Computed values

When orthorhombic O3PrSc is calculated with the Hubbard-I limit (on PBEsol, with multiplets scaled to measurement), the valency of the f-element ion within the Hubbard-I approximation is 3 and the valence-band-to-f charge-transfer energy in the Hubbard-I approximation is 5.6 eV.
When orthorhombic strontium gadolinium oxide (SrGd2O4) (Pnma) is calculated with the Hubbard-I limit (on PBEsol, with multiplets scaled to measurement), the valency of the f-element ion within the Hubbard-I approximation is 3 and the valence-band-to-f charge-transfer energy in the Hubbard-I approximation is 8.0 eV.
We ran the Hubbard-I limit (on PBEsol, with multiplets scaled to measurement) on scheelite-type AsO4Pr and found that its valency of the f-element ion within the Hubbard-I approximation is 3 and its valence-band-to-f charge-transfer energy in the Hubbard-I approximation is 5.8 eV.